Crystal & Space group & measured & Functional & Cell volume per atom [A^3/atom] \\
\hline
Sc$_3$TiMnP$_5$ & #156 & - & r2SCAN+rVV10 & 18.3 \\
VSiSe$_3$ & #148 & - & r2SCAN+rVV10 & 22.1 \\
TiMn$_3$RuP$_4$ & #12 & - & r2SCAN+rVV10 & 13.8 \\
Bi$_2$ZnZrO$_6$ & #14 & - & r2SCAN+rVV10 & 13.7 \\
BeSiBN$_3$ & #21 & - & DFT-r2SCAN & 7.4 \\
Mn$_2$Fe$_2$Tc$_2$O$_9$ & #165 & - & DFT-r2SCAN & 10.7 \\
Rb$_2$SbCl$_6$ & #123 & Rb2SbCl6 (Fm-3m): volume = 28.96 Å³/atom (293 K, diffraction) & HSEsol & 29.5 \\
In$_2$V$_2$Te$_5$ & #186 & - & r2SCAN+rVV10 & 28.7 \\